1. alpha-Si₃N₄, -1% uniaxial strain along [11-20]: GFN1-xTB (tight binding) computed band gap 4.81 eV; vs experiment: unstrained Si3N4 (P31c): optical gap 5.6 eV (powder, diffuse reflectance edge)
2. SbY3O6 (space group R3): HSE06@PBE computed band gap 4.12 eV